Calculated properties

compound & space group & system & theory & result & measured \\
\hline
CsCl-type AuLu & - & on the lattice of YAu & AM05 & single-crystal elastic constant C44 45.30 GPa; Poisson's ratio (Voigt–Reuss–Hill average) 0.301; longitudinal sound speed in the polycrystalline material 3.240 km s⁻¹; speed of sound (shear waves, polycrystal) 1.730 km s⁻¹; Debye temperature (elastic) 204.5 K & - \\
NbAs & I41md & - & PET-OMat-S (machine-learned potential) & single-crystal elastic constant C44 92.92 GPa; Poisson's ratio (Voigt–Reuss–Hill average) 0.272; longitudinal sound speed in the polycrystalline material 5.950 km s⁻¹; speed of sound (shear waves, polycrystal) 3.328 km s⁻¹; Debye temperature (elastic) 421.9 K & Debye temperature 450 K (Weyl semimetal phase, single crystal, calorimetric, thermal relaxation calorimetry) \\
Mo & Im-3m & - & DFT (PBEsol) & single-crystal elastic constant C44 105.8 GPa; Poisson's ratio (Voigt–Reuss–Hill average) 0.305; longitudinal sound speed in the polycrystalline material 6.553 km s⁻¹; speed of sound (shear waves, polycrystal) 3.468 km s⁻¹; Debye temperature (elastic) 464.4 K & C44 109 GPa (bcc, single crystal), Poisson's ratio 0.3 (bcc, polycrystal, from sound speeds), longitudinal speed of sound 6250 m/s (bcc), transverse speed of sound 3497 m/s, or 3.497 km/s (bcc, polycrystal), Debye temperature 450 K (calorimetric, low-temperature limit) \\
Ge4PbC3 & P3m1 & - & PET-OMAD-S (machine-learned potential) & single-crystal elastic constant C44 50.01 GPa & - \\
In2Ga3AlSb6 & P3m1 & - & SevenNet-0+D3(BJ) (machine-learned potential) & single-crystal elastic constant C44 13.28 GPa; Poisson's ratio (Voigt–Reuss–Hill average) 0.359; empirical-model Hv 2.109 GPa; longitudinal sound speed in the polycrystalline material 3.445 km s⁻¹; speed of sound (shear waves, polycrystal) 1.613 km s⁻¹; Debye temperature (elastic) 172.4 K & - \\
WCo₂Cu intermetallic & #156 & - & EAM (force field) & single-crystal elastic constant C44 34.27 GPa; Poisson's ratio (Voigt–Reuss–Hill average) 0.412; longitudinal sound speed in the polycrystalline material 3.687 km s⁻¹; speed of sound (shear waves, polycrystal) 1.426 km s⁻¹; Debye temperature (elastic) 203.7 K & - \\
MnFe2Ni9 & P4/mmm & - & MACE-MPA-0 (machine-learned potential) & single-crystal elastic constant C44 131.0 GPa & - \\
HfZn₄SiO₈ & #82 & - & SevenNet-l3i5+D3(BJ) (machine-learned potential) & single-crystal elastic constant C44 36.47 GPa; Poisson's ratio (Voigt–Reuss–Hill average) 0.385; longitudinal sound speed in the polycrystalline material 5.227 km s⁻¹; speed of sound (shear waves, polycrystal) 2.261 km s⁻¹; Debye temperature (elastic) 326.4 K & - \\
TaSiC2 & P3m1 & - & PET-MAD-S 1.6 (machine-learned potential) & single-crystal elastic constant C44 86.68 GPa; Poisson's ratio (Voigt–Reuss–Hill average) 0.272; longitudinal sound speed in the polycrystalline material 6.730 km s⁻¹; speed of sound (shear waves, polycrystal) 3.766 km s⁻¹; Debye temperature (elastic) 541.6 K & - \\
Sn₂Ge₅Si₅ & #156 & - & PET-OMat-S (machine-learned potential) & single-crystal elastic constant C44 37.63 GPa; Poisson's ratio (Voigt–Reuss–Hill average) 0.219; empirical-model Hv 6.347 GPa; longitudinal sound speed in the polycrystalline material 5.250 km s⁻¹; speed of sound (shear waves, polycrystal) 3.151 km s⁻¹; Debye temperature (elastic) 358.7 K & - \\
CaCd₂ZnO₄ (calcium cadmium zinc oxide) & #156 & - & SevenNet-l3i5 (machine-learned potential) & single-crystal elastic constant C44 17.37 GPa & - \\
Mn₂Ni₄InSb (manganese nickel indium antimonide) & #166 & - & PET-OMat-S (machine-learned potential) & single-crystal elastic constant C44 28.05 GPa & - \\